## ZrSe₂I₂, 2D form
DFT-PBEsol results
electron affinity: 4.46 eV

## Zr₈NO₂, (101̄0) thin film, roughly 12 angstroms thick, using the ordered phase's crystallographic axes, outermost oxygen atoms replaced by sulfur
HSEsol results
work function: 3.25 eV

## orthorhombic Sn₂InPd₂RhY₃ (Amm2)
HISS results
calculated band gap: 0.00 eV

## wurtzite-stannite HgCu₂GeS₄ (Pmn2₁), In-for-Ge substitution (InGe), 1/4 substitution
DFT-PBEsol results
calculated gap between filled and empty levels: 0.000 eV

## CsK3Au2Sb2 (Pm)
DFT (r2SCAN) results
lattice constant a: 6.374 Å
lattice constant b: 6.785 Å
lattice constant c: 7.082 Å

## monoclinic W₂SeTe₃ (P2₁/m), 2D form, 1L
revTPSS results
remark: doubtful
electron affinity: 3.82 eV

## MgBi2Te4 (R-3m), neutral Bi vacancy, 28-atom cell, from the pure elements
rVV10 results
remark: doubtful
defect formation energy: 2.62 eV

## orthorhombic Ni₅PdFe₃Mn (Pmm2)
DFT-PBEsol results
energy of formation: 0.00 eV/atom

## rhombohedral Ni₄CaO₈ (R3̄m), Sn-for-Ni substitution (SnNi) (site 1 of 2), 1/8 substitution
HSE12s results
density of states within about 0.4 eV of the Fermi level: 0.000 states/eV per atom
net spin moment of the cell: 4 μB
largest spin moment on one atom: 1.798 μB

## chalcopyrite magnesium silicon arsenide, Bi-for-Mg substitution (BiMg), 1/16 substitution
hybrid DFT (HSE06) results
calculated widest gap near the Fermi level: 0.951 eV
calculated gap between filled and empty levels: 0.000 eV
experiment: undoped MgSiAs2 (I-42d): band gap = 1.83 eV

## trigonal Sn₂AgPd (P3̄m1)
HSE03 results
density of states within about 0.2 eV of the Fermi level: 0.313 states/eV per atom
mean Fermi velocity: 11.19 10⁵ m/s

## tetragonal Mn₁₂Th (I4/mmm), Fe-for-Mn substitution (FeMn) (14-fold site), 1/24 substitution
DFT (r2SCAN) results
remark: doubtful
density of states within about 0.4 eV of the Fermi level: 0.844 states/eV per atom
spin polarisation near the Fermi level: -14.21 %
net spin moment of the cell: 24.51 μB
largest spin moment on one atom: 3.879 μB

## CeO (Fm-3m), neutral Ce vacancy, 32-atom cell, Ce-rich
DFT-PBEsol results
defect formation energy: 2.82 eV

## CoPd4 (C2/m)
DFT (r2SCAN) results
spin polarisation near the Fermi level: -44.69 %
largest spin moment on one atom: 2.236 μB

## orthorhombic Rh₂UGe₂ (Cmme), As-for-Ge substitution (AsGe) (5-fold site), 1/12 substitution
DFT (LDA) results
remark: not the ground state; doubtful: it includes the strain energy of another functional's geometry
substitution energy: -0.27 eV

## orthorhombic CuSc₂S (Cmcm)
PET-OMAD-S (machine-learned potential) results
energy of formation: -1.15 eV/atom

## tetragonal SnAlGa₆ (P4/mmm), neutral Ga-site vacancy (VGa) (next to 4 Al and 8 Ga), 32-atom supercell, referenced to the pure elements
SCAN+rVV10 results
remark: doubtful: it includes the strain energy of another functional's geometry
defect formation energy: -0.05 eV

## LaZn2As2, (10-11) film, about 10 Å thick (on the ordered crystal's own axes), with Ga for the outermost Zn
hybrid DFT (HSE06) results
work function: 3.54 eV

## orthorhombic CuPd₂Zr (Pmmn)
MACE-MPA-0 (machine-learned potential) results
shear modulus (Hill average): 57.72 GPa
Young's modulus (Hill average): 153.8 GPa
Poisson's ratio (Hill average): 0.332
longitudinal speed of sound in a polycrystal: 4.912 km/s
transverse speed of sound in a polycrystal: 2.463 km/s
elastic Debye temperature: 326.1 K

## hexagonal Ir₃Ti₄ (P6₃/m)
optB88-vdW results
remark: doubtful: it includes the strain energy of another functional's geometry
energy of formation: -0.76 eV/atom

## La4Zn3Ga (R-3m)
hybrid DFT (HSE06) results
density of states within about 0.4 eV of the Fermi level: 0.787 states/eV per atom
shear modulus (Hill average): 27.25 GPa
Young's modulus (Hill average): 68.70 GPa
elastic constant C11: 90.11 GPa
elastic constant C12: 29.58 GPa
elastic constant C13: 24.11 GPa

## monoclinic strontium tungstate (C2/c), Si-for-W substitution (SiW), 1/4 substitution
DFT (r2SCAN) results
remark: doubtful
substitution energy: 3.59 eV

## tetragonal BiPd₆Ca (P4/mmm), Zr-for-Ca substitution (ZrCa), 1/4 substitution
HSEsol results
density of states within about 0.4 eV of the Fermi level: 0.250 states/eV per atom

## SrTa2O6 (Pnma), Re substituting for Ta, 1 in 8
r2SCAN+D3(BJ)-ATM results
remark: doubtful: differences from other cells or methods may come from unequal k-meshes, smearings or other settings
largest spin moment on one atom: 1.029 μB